DFT results

Within HSE06, a (110)-oriented ScCrO4 surface (#141) (4.8 Å film) (remark: doubtful: it includes the strain energy of another functional's geometry) is found to have a surface energy per unit area of 0.60 J m⁻².
a (11-20)-oriented Nb2V2CN3 surface (#156) (7.2 Å film) was studied in r²SCAN+D3(BJ) (remark: doubtful), where its vacuum work function equals 3.88 eV.
Within r²SCAN+D3(BJ), a S(Te) center in Nb3Te2 (#139) (1 in 10) is found to have an electronic DOS in a window of about ±0.4 eV centered on the Fermi energy of 0.519 states/eV per atom.
La3Pd3Ge (#44) was studied in PBEsol, where its bulk modulus K equals 77 GPa.
Within PBEsol, a Va(In)[0] center in YScInN3 (#44) (30-atom cell, from the pure elements) is found to have a formation enthalpy of 4.91 eV.
Within AM05, ordered Sr0.5Ca0.5Cu2O2 (#119) (remark: doubtful: it includes the strain energy of another functional's geometry) is found to have an enthalpy of formation of -1.37 eV/atom.
Ta substituting for Cu in chalcopyrite CuBSe2 (I-42d) (1 in 8) was studied in HSE06 (remark: doubtful: it includes the strain energy of another functional's geometry), where its ΔE_sub equals 4.10 eV.
Within PBEsol, a (10-10)-oriented β-Cr2N surface (4.1 Å film) is found to have an electronic DOS in a window of about ±0.2 eV centered on the Fermi energy of 1.377 states/eV per atom.
A neutral Al vacancy in AlBNP (Pmc21) (64-atom cell, from the pure elements) was studied in LDA (remark: doubtful: it includes the strain energy of another functional's geometry), where its formation enthalpy equals 4.41 eV.
ordered Mn3Al9.5Ga0.5 (#8) was studied in r2SCAN, where its electronic DOS in a window of about ±0.4 eV centered on the Fermi energy equals 0.389 states/eV per atom, its spin polarization near the Fermi level equals -14.24 % and its largest atomic spin magnetic moment equals 2.140 μB.
GaScO3 (R3c) was studied in MACE-MPA-0 (machine-learned potential), where its bulk modulus K equals 169 GPa.
K2CuAgHf2S6 (Amm2) was studied in r2SCAN (remark: doubtful), where its conduction-band effective mass equals 0.75 m_0.
Within WC, an Al(Mn) center in Ba2MnS3 (#62) (25% Al) (remark: not the ground state; doubtful: the moment doesn't fit the electron count, so bands are partly filled on this k-mesh) is found to have a net magnetic moment of the simulation cell (spin only) of 14.4 μB and a largest atomic spin magnetic moment of 4.381 μB.
a (110)-oriented Ti4CrPd3 surface (#123) (6.2 Å film) was studied in PBEsol, where its magnetic moment equals 0.08 μ_B/atom.
a (100)-oriented AuAl surface (#129) (10.6 Å film) was studied in PBEsol, where its electronic DOS in a window of about ±0.2 eV centered on the Fermi energy equals 0.315 states/eV per atom.
When HgSe (F-43m) is measured, the Poisson's ratio is 0.361 (isotropic average of measured elastic constants). When HgSe (zincblende, F-43m) is measured, the Debye temperature is 151 K (from elastic constants, low-temperature limit). wurtzite HgSe was studied in PET-OMAD-S+D3(BJ) (machine-learned potential), where its single-crystal elastic constant C44 equals 9.62 GPa, its Poisson's ratio (Voigt–Reuss–Hill average) equals 0.410, its longitudinal wave velocity of the polycrystalline aggregate equals 2.882 km/s, its transverse acoustic velocity vT in polycrystalline form equals 1.123 km/s and its Debye temperature from elastic constants equals 125.0 K.
Within HISS, an O(i)[0] center in Cs2GeP2 (#72) (30-atom cell) is found to have a calculated max. energy gap near EF of 2.280 eV and a calculated ε(lowest unoccupied) − ε(highest occupied) of 2.280 eV.
Within HSE06, a (001) surface slab of Mg5In2Sn2 (about 12 Å thick (on the ordered crystal's own axes), with Ga for the outermost In) (remark: doubtful) is found to have an electronic DOS in a window of about ±0.2 eV centered on the Fermi energy of 0.317 states/eV per atom.
A (0001) surface slab of Ti2VMo2 (about 14 Å thick (on the ordered crystal's own axes)) was studied in PBEsol, where its calculated band gap equals 0.00 eV.
Within BEEF-vdW, SrCaIrPtSn4 (#38) is found to have a calculated band gap of 0.00 eV.
Within MACE-MPA-0 (machine-learned potential), a (001)-oriented SrRh2As2 surface (#14) (12.6 Å film) is found to have a surface energy per unit area of 0.72 J m⁻².
a (10-10)-oriented Y4AuCu2Zn surface (#166) (4.3 Å film) was studied in r²SCAN+SOC, where its electronic DOS in a window of about ±0.2 eV centered on the Fermi energy equals 1.092 states/eV per atom.
Within r2SCAN, PtPd3Se8 (#12) is found to have an electronic DOS in a window of about ±0.4 eV centered on the Fermi energy of 0.341 states/eV per atom.
Within WC, a (110)-oriented AuSn4Sb surface (#15) (11.4 Å film) is found to have a vacuum work function of 3.96 eV.
Within PBEsol, CoAl2TeO8 (#65) is found to have a bulk modulus K of 216 GPa.
A Va(Ir)[0] center in Ir2ZnGa (#225) (32-atom cell) was studied in r2SCAN, where its mean outward displacement of first-shell atoms from the defect site equals -0.081 Å and its max. displacement of host atoms equals 0.112 Å.
A Va(Al)[0] center (site 5 of 5) in Pt2Cu4Al9 (#146) (30-atom cell, from the pure elements) was studied in r²SCAN+D3(BJ), where its formation enthalpy equals 1.52 eV.
Within HSE06, a (010)-oriented ordered Mg0.5Zn0.5Se0.75Te0.25 surface (#8) (10.4 Å film) is found to have a surface energy per unit area of 0.38 J m⁻².
Y3AlN4 (Pm-3m) was studied in r2SCAN, where its enthalpy of formation equals -1.58 eV/atom.
TiAgAl2 (#99) was studied in r2SCAN, where its enthalpy of formation equals -0.11 eV/atom.
In6PAs5 (#146) was studied in PET-OMAD-S+D3(BJ) (machine-learned potential), where its G_Hill equals 24.94 GPa, its Hill Young's modulus EH equals 65.80 GPa, its single-crystal elastic constant C11 equals 95.27 GPa, its single-crystal elastic constant C12 equals 48.11 GPa, its single-crystal elastic constant C13 equals 36.85 GPa and its single-crystal elastic constant C33 equals 111.7 GPa.
A (0001) surface slab of CoNi2 (about 12 Å thick ({111} on the underlying cubic axes), with Fe for the outermost Ni) was studied in PBEsol+SOC, where its magnetic moment equals 1.55 μ_B/atom.